{"formula": "V2FeCo2", "sg": "Cmc2_1, #36", "xc": "r²SCAN", "largest spin moment within a sphere [μB]": 2.09, "best other order less best altermagnet [meV per magnetic atom]": -46}
{"formula": "Y2Mn4Al3C3", "sg": "C2/c, #15", "xc": "r²SCAN", "largest spin moment within a sphere [μB]": 2.44, "best other order less best altermagnet [meV per magnetic atom]": -41}
{"formula": "Sn2VCl6", "sg": "P21/c", "xc": "r²SCAN+U+rVV10", "largest spin moment within a sphere [μB]": 2.46, "mean spin splitting in the top 1 eV of filled states [eV]": 0.003, "mean spin splitting in the bottom 1 eV of empty states [eV]": 0.018, "best other order less best altermagnet [meV per magnetic atom]": 0.1}
{"formula": "Eu(IO3)2", "sg": "C2/c, #15", "xc": "r²SCAN", "largest spin moment within a sphere [μB]": 6.68}
{"formula": "olivine-type Mn2SiS4", "xc": "r²SCAN", "largest spin moment within a sphere [μB]": 4.34, "mean spin splitting in the top 1 eV of filled states [eV]": 0.020, "mean spin splitting in the bottom 1 eV of empty states [eV]": 0.016, "best other order less best altermagnet [meV per magnetic atom]": 6.2}
{"formula": "Mg14VSn", "sg": "Amm2, #38", "xc": "r²SCAN", "largest spin moment within a sphere [μB]": 3.00}
{"formula": "Sc4CoRh", "sg": "C2/c, #15", "xc": "r²SCAN", "largest spin moment within a sphere [μB]": 0.51}
{"formula": "CsMgPuSe3", "sg": "Cmcm", "xc": "r²SCAN+rVV10", "largest spin moment within a sphere [μB]": 4.83, "best other order less best altermagnet [meV per magnetic atom]": -3.1}
{"formula": "ScFe4Ge2", "sg": "P4_2/mnm, #136", "xc": "r²SCAN", "largest spin moment within a sphere [μB]": 2.60, "best other order less best altermagnet [meV per magnetic atom]": -95}
{"formula": "TaNbMoFe", "sg": "F-43m, #216", "xc": "r²SCAN", "largest spin moment within a sphere [μB]": 1.62}
{"formula": "trigonal Fe3B7O13Cl boracite", "xc": "r²SCAN+U", "largest spin moment within a sphere [μB]": 3.42, "mean spin splitting in the top 1 eV of filled states [eV]": 0.000, "mean spin splitting in the bottom 1 eV of empty states [eV]": 0.00, "best other order less best altermagnet [meV per magnetic atom]": 0.8}
{"formula": "Y2Fe3Ir2B4", "sg": "Fmmm, #69", "xc": "r²SCAN", "largest spin moment within a sphere [μB]": 2.28}
{"formula": "TaCoPd2", "sg": "Amm2", "xc": "r²SCAN", "largest spin moment within a sphere [μB]": 1.51, "best other order less best altermagnet [meV per magnetic atom]": -30}
{"formula": "Na2Sc2TcO6", "sg": "C2/m, #12", "xc": "r²SCAN", "largest spin moment within a sphere [μB]": 1.72}
{"formula": "Hf2AgAu3", "sg": "P4mm, #99", "xc": "r²SCAN", "largest spin moment within a sphere [μB]": 0.16}
{"formula": "CrN2Se2", "sg": "C2/m, #12", "xc": "r²SCAN+rVV10", "largest spin moment within a sphere [μB]": 2.49}
{"formula": "Co2HfGe", "sg": "Cmcm, #63", "xc": "r²SCAN", "largest spin moment within a sphere [μB]": 1.35, "best other order less best altermagnet [meV per magnetic atom]": -75}
{"formula": "FeTa2S5", "sg": "Cmcm, #63", "xc": "r²SCAN+rVV10", "largest spin moment within a sphere [μB]": 1.98}
{"formula": "Cu2NiBS4", "sg": "I-4, #82", "xc": "r²SCAN", "largest spin moment within a sphere [μB]": 1.19}
{"formula": "ZrCo2Zn", "sg": "Fm-3m, #225", "xc": "r²SCAN", "largest spin moment within a sphere [μB]": 1.30}
{"formula": "K2Co3V2O8(OH)2", "sg": "C2/m, #12", "xc": "r²SCAN+U", "largest spin moment within a sphere [μB]": 2.59}
{"formula": "GaCrSbO6", "sg": "P4_2nm, #102", "xc": "r²SCAN+U", "largest spin moment within a sphere [μB]": 1.75, "best other order less best altermagnet [meV per magnetic atom]": -6.7}
{"formula": "GdNbO4", "sg": "P2/c, #13", "xc": "r²SCAN", "largest spin moment within a sphere [μB]": 6.88}
{"formula": "Sr2CoUO6", "sg": "P21/c", "xc": "r²SCAN+U", "largest spin moment within a sphere [μB]": 2.61, "mean spin splitting in the top 1 eV of filled states [eV]": 0.020, "mean spin splitting in the bottom 1 eV of empty states [eV]": 0.005, "best other order less best altermagnet [meV per magnetic atom]": -0.1}
{"formula": "FeIr5", "sg": "P4/mmm, #123", "xc": "r²SCAN", "largest spin moment within a sphere [μB]": 3.02}
{"formula": "MnTaVO6", "sg": "P-31c, #163", "xc": "r²SCAN+U", "largest spin moment within a sphere [μB]": 4.20, "mean spin splitting in the top 1 eV of filled states [eV]": 0.008, "mean spin splitting in the bottom 1 eV of empty states [eV]": 0.015, "best other order less best altermagnet [meV per magnetic atom]": 1.7}
{"formula": "CoZr6N4", "sg": "Cmcm, #63", "xc": "r²SCAN", "largest spin moment within a sphere [μB]": 0.84}
{"formula": "Bi2MnTe4", "sg": "C2/m, #12", "xc": "r²SCAN+rVV10", "largest spin moment within a sphere [μB]": 4.43, "measured": "Bi2MnTe4 (R-3m): ordered moment = 4.04 μB (for Mn, 10 K, neutron powder diffraction)"}
{"formula": "TiVP2", "sg": "P-3m1", "xc": "r²SCAN", "largest spin moment within a sphere [μB]": 1.42}
{"formula": "ScUSe4", "sg": "P2/m, #10", "xc": "r²SCAN+rVV10", "largest spin moment within a sphere [μB]": 1.37}
{"formula": "Cm2OS2", "sg": "P2_1/c, #14", "xc": "r²SCAN", "largest spin moment within a sphere [μB]": 6.36, "mean spin splitting in the top 1 eV of filled states [eV]": 0.030, "mean spin splitting in the bottom 1 eV of empty states [eV]": 0.013}
{"formula": "FeNiAs4", "sg": "P2/m, #10", "xc": "r²SCAN", "largest spin moment within a sphere [μB]": 0.98}